According to PET-OMat-S (machine-learned potential), La2IrRh (Fm-3m, #225) has an aggregate compressional wave velocity VP of 3.211 km/s, a speed of sound (shear waves, polycrystal) of 1.078 km/s and a Debye temperature from elastic wave velocities of 128.0 K. According to LDA, CdAs2O6 (cadmium metaarsenate) (P-31m, #162) has a theoretical energy band gap of 2.27 eV. According to r²SCAN-L, MnZnGe (P4/nmm, #129) (remark: not the ground state; doubtful: it includes the strain energy of another functional's geometry) has a formation energy from the elements of -0.08 eV per atom. According to AM05, ZrPt5Sb (P4/mmm) has a formation energy from the elements of -0.71 eV per atom. According to GGA-PBEsol, GeS2 (germanium(IV) sulfide) (I-42d, #122) (-1.2% uniaxial deformation along [110]) has an energy relative to the unstrained structure of 0.182 meV per atom and a stress along the uniaxial loading direction (positive for tension) of -0.202 GPa. According to GGA-PBEsol, SrMg2P2 (P-3m1, #164) has a direction-averaged lattice contribution to the thermal conductivity at 300 K of 6.986 W m-1 K-1, a basal-plane (⊥ c) lattice thermal conductivity at T = 300 K of 7.435 W m-1 K-1, a c-axis component of the lattice thermal conductivity tensor at 300 K of 6.089 W m-1 K-1 and a κl,avg (300 K, no isotope scattering) of 7.075 W m-1 K-1. At the PET-OMat-S (machine-learned potential) level, WRu2Zn (Fm-3m, #225) (pressurized to 10 GPa) shows an atomic volume of 13.8 Å^3/atom. At the GGA-PBEsol level, ordered Sn1.5Si0.5C3 (R3m, #160) shows an electronic DOS in a window of about ±0.2 eV centered on the Fermi energy of 0.127 states/eV per atom. At the r²SCAN level, Nb5V2 (R-3m, #166) shows a resistivity ρ at 300 K of 40.6 μΩ cm. According to GGA-PBEsol, LiYRhP (F-43m, #216) (remark: without LO-TO splitting) has a highest optical phonon frequency at Γ of 358 1/cm. At the r²SCAN level, Sc5Co4Ni (P4/mmm, #123) (uniaxially strained by +2.4% along [100], zero transverse strain) shows an average nearest-neighbor distance of 2.727 Å, a minimum distance from Co to its nearest neighbors of 2.707 Å and a maximum first-shell Co–neighbour separation r_max of 2.772 Å. According to HISS, LaSi2 (I41/amd) (on the lattice of YSi2) has a theoretical energy band gap of 0.00 eV. Measurements on unstrained LaSi2 (I41/amd) find a band gap of 0 eV (a metal, no gap).